Calculated properties

compound  symmetry  system  experiment  method  volume [Å³ per atom]
orthorhombic intermetallic Zr2Ni2Sn  No. 65  ε_biax = +0.75% in the (010) plane  unstrained Zr2Ni2Sn (P4/mbm): volume 17.05 Å³/atom (diffraction)  r2SCAN  18
rhombohedral intermetallic Nb2Mo3  No. 166  -  -  r2SCAN  16
BaPdZn2  R3m  -  -  r2SCAN  24
HfZr2Al  P4/mmm  -  -  optPBE-vdW  21
AgCuZnAl  F-43m  -  -  HSE06  15
orthorhombic SrHfSi2O7  No. 63  -  -  SevenNet-l3i5+D3(BJ) (machine-learned potential)  13
cubic Cu3AsTe4  No. 215  0.5 GPa  -  LAK  28
orthorhombic intermetallic AlAg  No. 59  -  AlAg (R-3m): volume 17.18 Å³/atom (diffraction)  BEEF-vdW  17
10H-SiC  No. 156  ε_biax = +0.5% in the (10-10) plane  unstrained SiC (P3m1): volume 10.34 Å³/atom (diffraction)  MEAM (force field)  10
CdZnS2  Pmc21  -  -  PET-OMat-S (machine-learned potential)  23
Al5P2AsBi2  I-4m2  -  -  revTPSS  25
LaZnPb  P63mc  -  -  PBEsol  26